Compound  Space group  System  experiment  Method  Remark  Result
2H-copper indium oxide  P6₃/mmc  -1% (0001) biaxial strain  unstrained CuInO2 (3-layer polytype, R-3m): highest zone-centre phonon 678 cm⁻¹ (powder, Raman)  GGA-PBEsol  without LO-TO splitting  highest Γ-point phonon frequency 716 1/cm
tetragonal LaBiTi₂O₆  P4/mmm  at a pressure of 8 GPa  -  LAK  -  V/N 12.3 Å³/atom
orthorhombic Ba₂TiSnO₆  Amm2  -  -  HSE06  -  computed Eg (direct) 4.209 eV
Mg2CeLa  Fm-3m  +0.5% biaxial strain in the (001) plane  -  GGA-PBEsol  -  density 4.755 g cm⁻³; average nearest-neighbour interatomic distance 3.337 angstrom; shortest Mg–neighbor distance in the first coordination shell 3.337 angstrom; longest Mg bond length in the first coordination shell 3.337 angstrom; εzz (z normal to the (001) plane) -0.650 %